DFT results

Task: estimate the r²SCAN result for Ti3NbSi8 (space group Amm2).
Answer: calculated bandgap energy 0.0 eV

In the lab, GaP (P63mc) shows a band gap of 2.19 eV (nanostructure, film, 10 K, photoluminescence excitation).
Task: estimate the vdW-DF2 result for wurtzite gallium monophosphide (space group #186).
Answer: calculated bandgap energy 1.4 eV